Simulation summary

Crystal	Symmetry	System	Method	Remark	Result	experiment
B1 cadmium sulphide	-	under biaxial strain of +2.4% in the (111) plane	PET-MAD-S 1.6 (machine-learned potential)	-	energy relative to the unstrained cell 9.576 meV/atom; mean in-plane stress, positive in tension 3.075 GPa	-
CH₄N₂Se	P4/nmm	-	evGW0@r2SCAN	-	computed band gap 6.75 eV	-
TaPtSi	Cmcm	-	DFT (r2SCAN)	-	density of states within about 0.2 eV of the Fermi level 0.576 states/eV per atom; shear modulus (Hill average) 91.68 GPa; Young's modulus (Hill average) 244.3 GPa; energy relative to the Pnma structure 188.7 meV/atom; Poisson's ratio (Hill average) 0.332; longitudinal speed of sound in a polycrystal 4.987 km/s	-
β-krypton difluoride	-	-	PET-OMat-S+D3(BJ) (machine-learned potential)	doubtful: it relaxed to a cell whose proportions differ from the given one's by over 8%	volume 20.7 Å³/atom	-
In₅N₂P₂Sb	R3m	pressurized to 1 GPa	BEEF-vdW	-	volume 23.7 Å³/atom	-
URuSn5	P4/mmm	-	PBEsol+SOC	-	density of states within about 0.2 eV of the Fermi level 1.241 states/eV per atom; largest spin moment on one atom 1.700 μB; largest orbital moment on one atom, in size 2.083 μB	-
C₁₂H₄F₄I₂O₂	P1̄	-	HISS	-	computed smallest direct gap 2.554 eV	-
MgZnHg₂SeTe₃	Aem2	-	SCAN0	-	computed band gap 1.69 eV	-
Pb₄HgTe₅	I4/mmm	-	DFT (r2SCAN)	-	volume 33.7 Å³/atom	-
Ga₅Al₃TeSe₇	P3m1	pressurized to 3 GPa	HSE06+D3	-	volume 23.5 Å³/atom	-
Nb₆FeRu	Pm3̄	-	BEEF-vdW	-	volume 16.8 Å³/atom	-
Rh₃NiAl₆	Amm2	-	hybrid DFT (HSE06)	-	density of states within about 0.2 eV of the Fermi level 0.349 states/eV per atom	-
FeCo6Pd	Pmm2	-	DFT-PBEsol	-	energy of formation 0.06 eV/atom	-
Cs₄ZnCdSb₂H₂	Pm	uniaxial [001] strain of -1%	DFT (r2SCAN)	-	energy relative to the unstrained cell 0.182 meV/atom; uniaxial stress, positive in tension -0.131 GPa	-
Ru₃Co₂	I4/mmm	-	DFT (LDA)	-	volume 11.9 Å³/atom	-
MnB₄ (manganese tetraboride)	Immm	under biaxial strain of +2.4% in the (100) plane	PET-OMat-S (machine-learned potential)	-	volume 7.5 Å³/atom	unstrained MnB4 (C2/m): volume = 7.33 Å³/atom (diffraction)
MnFe3PtNi3	Imm2	-	DFT-PBEsol	-	net moment 1.53 μB/atom	-
Sr₂RuAlO₆	Fm3̄m	-	MACE-MPA-0 (machine-learned potential)	not the ground state	longitudinal speed of sound in a polycrystal 6.884 km/s; transverse speed of sound in a polycrystal 3.820 km/s; elastic Debye temperature 556.6 K	-
CaHfPb₂O₆	P4mm	keeping the BaHfPb₂O₆ lattice	TASK	-	computed band gap 1.59 eV	-
YbTaO4	I41/amd	-	DFT (r2SCAN)	4f levels left out	computed band gap 4.94 eV	-
Al₅N₃As₂	C2	-	hybrid DFT (HSE06)	-	mean electron mass 0.29 m_e	-
FeTi₂Ga₂	P4/mbm	-	DFT-PBEsol	-	density of states within about 0.2 eV of the Fermi level 0.617 states/eV per atom; spin polarisation near the Fermi level -0.02 %; largest spin moment on one atom 1.575 μB	-
Ta₈Ni₃Pt	I4/m	-	DFT (r2SCAN)	-	computed band gap 0.00 eV	-
Hf₅Sb₄	P6₃/mcm	-	DFT (r2SCAN)	-	volume 21.6 Å³/atom	-